formula & space group & system & functional & volume [Å³ per atom] & expt. \\
\hline
L10 NiCu & P4/mmm & - & r2SCAN meta-GGA & 11 & - \\
NiAs-type PtSn & - & external pressure of 4 GPa & LAK & 20 & PtSn (P63/mmc) at ambient pressure: volume = 19.91 Å³/atom (diffraction) \\
AlBP2 & P-4m2, #115 & - & r2SCAN meta-GGA & 16 & - \\
atokite (Pd3Sn) & - & - & DFT (PBE) & 16 & volume = 15.71 Å³/atom (diffraction) \\
rhombohedral KNbO3 & R3m & -2.25% biaxial strain in the (0001) plane & DFT (PBE) & 13 & unstrained KNbO3 (P4mm): volume = 12.98 Å³/atom (diffraction) \\
β-LiAl & Fd-3m, #227 & uniaxial strain ε = -1.5% along [111] & PBE+D4 & 15 & - \\
wurtzite ZnTe & P63mc, #186 & external pressure of 4.5 GPa & bond-order (force field) & 26 & ZnTe (P63mc) at ambient pressure: volume = 27.59 Å³/atom (diffraction) \\
zinc-blende CdTe & F-43m & - & PBE+D4 & 35 & volume = 34.01 Å³/atom (diffraction) \\